## Sr<sub>2</sub>CaPt<sub>3</sub>Si<sub>6</sub> (No. 12)
PBEsol results
average volume per atom: 19.7 Å³/atom

## Mg2HgZn2Se5 (I-4m2), at 0.5 GPa
PBEsol results
average volume per atom: 24.8 Å³/atom

## AuPt (No. 187)
rev-vdW-DF2 results
average volume per atom: 20.4 Å³/atom

## ScKF<sub>4</sub> (No. 123)
SevenNet-0 (machine-learned potential) results
average volume per atom: 13.9 Å³/atom
expt.: ScKF4 (C2/m): volume = 16.71 Å³/atom (293 K, diffraction)

## Ca<sub>2</sub>LaS<sub>3</sub> (No. 164)
MS-PBEl results
average volume per atom: 24.5 Å³/atom

## OsInOCl<sub>4</sub> (No. 12)
LDA results
average volume per atom: 19.7 Å³/atom

## ThOF<sub>2</sub> (No. 59)
HSE06 results
average volume per atom: 12.6 Å³/atom

## Ca2Ni3Sn (R-3m)
r2SCAN results
average volume per atom: 17.6 Å³/atom